Computed values

TM run on Zr3S3Se2Te (space group P3m1) finished: density of electronic states g(E) within roughly 0.4 eV on either side of the Fermi level = 0.253 states/eV per atom
MACE-MPA-0 (machine-learned potential) run on Pt2NiGe4 (space group R-3m) finished: bulk modulus K = 118 GPa
MACE-MPA-0 (machine-learned potential) run on Cs2CdGeS2O2 (space group C2) (remark: doubtful: the cell and its end members may not have kept one structure) finished: energy of mixing ΔE_mix (reference states: Cs2CdGeO4 and Cs2CdGeS4, both in space group I-4) = 64.71 meV/atom
PBEsol run on (10-10) Sr2MgS3 surface (space group P-3m1), 10.5 Å film finished: ionisation energy = 4.4 eV
PBEsol run on Fe4Pt5Ni (space group P4/mmm) finished: density of electronic states g(E) within roughly 0.2 eV on either side of the Fermi level = 0.881 states/eV per atom, spin polarization near EF = -30.46 %, arithmetic mean of the Voigt and Reuss shear moduli = 107.6 GPa, modulus of elasticity (Hill average) = 280.0 GPa, c11 = 433.7 GPa, c12 = 101.0 GPa
HSE06 run on Ca2Au3Zn4Al (space group P-4m2), neutral Zn monovacancy (V_{Zn}) (site 3 of 3), 30-atom cell finished: density of electronic states g(E) within roughly 0.4 eV on either side of the Fermi level = 0.349 states/eV per atom
PBEsol run on (100) YPd2Si2 surface (space group I4/mmm), 8.2 Å film (remark: doubtful) finished: density of electronic states g(E) within roughly 0.2 eV on either side of the Fermi level = 0.583 states/eV per atom
HSE06 run on (11-20) PbGeTeO6 surface (space group P312), 10.2 Å film finished: ionisation energy = 8.0 eV
r2SCAN+rVV10 run on (11-20) InMnVF6 surface (space group P312), 5.5 Å film finished: electron affinity (EA) = 3.4 eV
r²SCAN run on K4InBr5 (space group I4/m) finished: E_f = -1.8 eV atom⁻¹
r²SCAN run on HfZrWIr (space group F-43m) finished: density of electronic states g(E) within roughly 0.4 eV on either side of the Fermi level = 0.799 states/eV per atom
r²SCAN run on TiCoAl (space group Cmcm), (001) surface, 6.0 Å film finished: work function = 4.2 eV
HISS run on Lu2Si2O7 (space group P2_1/m), neutral O monovacancy (V_{O}) (site 3 of 5), 44-atom cell finished: calculated largest spacing between adjacent energy levels near the Fermi level = 6.194 eV, calculated highest occupied to lowest unoccupied eigenvalue gap = 6.194 eV; vs lab value: undoped Lu2Si2O7 (C2/m): optical gap = 7.15 eV (10 K, exciton peak in synchrotron VUV luminescence excitation)
r²SCAN run on Y4Ni3RuGa (space group Cm) finished: density of electronic states g(E) within roughly 0.4 eV on either side of the Fermi level = 0.704 states/eV per atom, energy of mixing ΔE_mix (reference states: Y4Ni4Ga and Y4Ru4Ga, both in space group C2/m) = -18.65 meV/atom
r²SCAN run on Sc3CoAg2 (space group Cmmm) finished: V/N = 18 Å^3/atom
r²SCAN run on LaSc3O6 (space group R3) finished: a-axis lattice constant = 5.540 Å, unit cell dimension c = 14.33 Å
BEEF-vdW run on Be17Ta2 (space group R-3m), neutral Be antisite on the Ta site (Be_{Ta}), 38-atom cell finished: density of electronic states g(E) within roughly 0.4 eV on either side of the Fermi level = 0.156 states/eV per atom
HSE06 run on (010) BaC2 surface (space group C2/c), 4.7 Å film finished: calculated energy band gap = 3.9 eV
r²SCAN run on hexagonal GeSe, Sn atom occupying a Ge lattice site (Sn_{Ge}) (site 1 of 2), 1 in 16 finished: calculated highest occupied to lowest unoccupied eigenvalue gap = 0.177 eV
rev-vdW-DF2 run on Ca3Pt7Zn2 (space group C2/m), Ag atom occupying a Zn lattice site (Ag_{Zn}), 1 in 6 finished: density of electronic states g(E) within roughly 0.4 eV on either side of the Fermi level = 0.523 states/eV per atom
HSE06 run on NiPt3O8 (space group P-3m1) finished: calculated energy band gap = 2.0 eV
HSE12 run on Nb4Mn4Ni4Al3Ga (space group P-43m) (remark: doubtful: it includes the strain energy of another functional's geometry) finished: energy of mixing ΔE_mix (reference states: NbMnNiAl and NbMnNiGa, both in space group F-43m) = -0.248 meV/atom
HSE06 run on KTlSe2 (space group I4/mcm) finished: arithmetic mean of the Voigt and Reuss shear moduli = 10.92 GPa, modulus of elasticity (Hill average) = 27.64 GPa, c11 = 33.54 GPa, c12 = 11.19 GPa, c13 = 6.05 GPa, c33 = 68.22 GPa
r2SCAN+D3(BJ) run on HfZrS2Se2 (space group Cm), two-dimensional structure, 1 layer finished: calculated energy band gap = 1.1 eV